DFT-PBEsol run on rhombohedral ordered Cd0.5Hg0.5S0.5Te0.5 [R3m, no. 160], Te-site Cl, 1 out of 7 finished: unit-cell parameter a = 4.364 angstrom, unit cell dimension c = 21.52 angstrom, average distance from the dopant site to its 4 nearest neighbors = 2.906 angstrom, change in cell volume per atom = 0.135 %
DFT (r2SCAN) run on monoclinic PdTa2S3Se3 [Cm, no. 8] (remark: doubtful: it includes the strain energy of another functional's geometry) finished: formation energy from the elements = -0.9 eV atom⁻¹
DFT-PBE run on Fe2Ni3, (001) film, ≈13-Å-thick layer, film plane {110} in the underlying cubic frame, outermost Ni exchanged for Co finished: electron work function = 4.3 eV
DFT-PBEsol run on tetragonal PtAu [P4/mmm, no. 123], (110)-oriented surface, 12.1 Å thick film finished: calculated energy band gap = 0.0 eV; vs lab value: bulk Au0.5Pt0.5 (alloy): band gap 0 eV (metallic, no gap)
DFT-PBEsol run on baddeleyite-type titania [P2_1/c, no. 14], (001)-oriented surface, 4.9 Å thick film finished: calculated energy band gap = 2.9 eV; vs lab value: bulk TiO2 (anatase, I41/amd): band gap 3.27 eV (powder, UV-Vis diffuse reflectance)
hybrid DFT (HSE06) run on trigonal ordered WS1.5Se0.5 [P3m1, no. 156], W-site vanadium (next to 6 S), dopant: V, 25% finished: net μ_spin per cell = 0.996 μ_B, maximum local spin moment = 1.105 μ_B
PBE+D3(BJ) run on monoclinic TiSn2S6 [C2/m, no. 12], sheet, 2 layers thick finished: electron band mass = 0.69 mₑ
optB88-vdW run on Zn2Cd2S3Se [Cm] finished: mean atomic volume = 24 Å^3/atom
DFT-PBE run on rhombohedral ordered MgTe0.25Se0.75 [R3m, no. 160], neutral Se vacancy (site 2 of 3), biaxially strained by -3% in the (0001) plane (ordered-cell indices), supercell of 32 atoms, chemical potentials of the pure elements finished: ΔE_f = 4.0 eV
DFT-PBE run on tetragonal KInTe2 [I4/mcm, no. 140], (101)-oriented surface, 11.3 Å thick film finished: ionization potential (IP) = 4.8 eV
PBE+D3(BJ) run on Sb2SeTe2, neutral Te vacancy in a sheet, 35-atom cell (remark: doubtful) finished: electron affinity (EA) = 4.1 eV
DFT (r2SCAN) run on V2TaMoC4 [C2/m] finished: formation energy from the elements = -0.4 eV atom⁻¹
DFT-PBE run on rhombohedral ordered Cd0.5Zn0.5SnO3 [R3, no. 146], neutral Sn vacancy (site 1 of 2), 40-atom simulation cell finished: net μ_spin per cell = 4.001 μ_B, maximum local spin moment = 0.431 μ_B
Stillinger-Weber (force field) run on Cd3HgSeTe3 [Cm] finished: mean atomic volume = 32 Å^3/atom
PET-OMat-S (machine-learned potential) run on NbPSe [Immm], (100) surface, 3.4 Å film finished: surface energy = 0.8 J m-2
HSEsol run on trigonal ordered In0.75Ga0.25N [P3m1, no. 156], neutral N vacancy (site 1 of 4), 32-atom simulation cell finished: calculated widest band gap in the vicinity of the Fermi level = 1.404 eV, calculated E_gap (HOMO-LUMO) = 0.000 eV, net μ_spin per cell = 0.975 μ_B, maximum local spin moment = 0.095 μ_B
DFT-PBE run on platinum, (111)-oriented surface, 15.9 Å thick film finished: electron work function = 5.6 eV; vs lab value: work function 5.8 eV (single crystal, (111) face)
DFT-PBEsol run on MnP-type tungsten phosphide [Pnma, no. 62], (100)-oriented surface, 5.8 Å thick film (remark: doubtful: it includes the strain energy of another functional's geometry) finished: surface energy = 2.5 J m-2
DFT-PBEsol run on WAl5 [P6322] finished: unit-cell parameter a = 4.874 angstrom, unit cell dimension c = 8.820 angstrom
DFT-PBEsol run on novgorodovaite (CaCH2O3Cl), neutral Li in an interstitial position, 32 atoms per supercell, pure elements as reference finished: ΔE_f = -0.4 eV
PET-MAD-S 1.6 (machine-learned potential) run on ordered PtTe0.25S0.75Se, sheet finished: formation energy from the elements = -0.4 eV atom⁻¹
DFT (LDA) run on cubic barium plumbate finished: unit-cell parameter a = 4.253 angstrom, crystallographic density D_x = 8.474 g/cm^3, average nearest-neighbour interatomic distance = 2.303 angstrom, average distance from Pb to its 6 nearest neighbors = 2.126 angstrom; vs lab value: a = 4.273 Å (cubic perovskite), density 8.3 g/cm³ (perovskite)
DFT-PBE run on tetragonal In2GaSb3 [I-4m2, no. 119] finished: lowest ω_opt(Γ) (< 0 if imaginary) = 38.35 cm^-1
MACE-MPA-0 (machine-learned potential) run on tetragonal titanium orthosilicate [I4_1md, no. 109], (110)-oriented surface, 8.8 Å thick film finished: surface energy = 0.7 J m-2
DFT-PBEsol run on tetragonal tungsten disilicide [I4/mmm, no. 139], biaxially strained by -1.2% in the (001) plane finished: electronic density of states near the Fermi level (within about 0.4 eV) = 0.134 states/eV per atom
DFT-PBE run on SnS2, neutral Sn-on-S antisite in a sheet, 36-atom cell (remark: doubtful) finished: ionization potential (IP) = 5.6 eV
DFT-PBEsol run on monoclinic In3Al3AsSb5 [Pm, no. 6], neutral In-on-Sb antisite (site 2 of 5), 24 atoms per supercell, pure elements as reference finished: ΔE_f = 1.2 eV
DFT-PBEsol run on orthorhombic ordered Hf0.5Ti0.5O2 [P2_12_12, no. 18], (010)-oriented surface, 10.1 Å thick film finished: electron affinity (EA) = 3.9 eV
PBE+D3(BJ) run on monoclinic ScSbTe3 [P2/m, no. 10], sheet, 2 layers thick finished: ionization potential (IP) = 5.2 eV
DFT-PBE run on orthorhombic NbW [Cmme, no. 67], (010)-oriented surface, 9.2 Å thick film finished: surface energy = 2.7 J m-2
PBE+D3(BJ) run on monoclinic ordered BiSbSe1.5Te1.5 [Cm, no. 8], sheet, 1L (remark: doubtful) finished: electron affinity (EA) = 4.8 eV
DFT-PBE run on CrTiZrN3 [Imm2], (010) surface, 8.8 Å film finished: electronic density of states near the Fermi level (within about 0.2 eV) = 0.330 states/eV per atom, spin polarization near E_F = -48.26 %, maximum local spin moment = 2.498 μ_B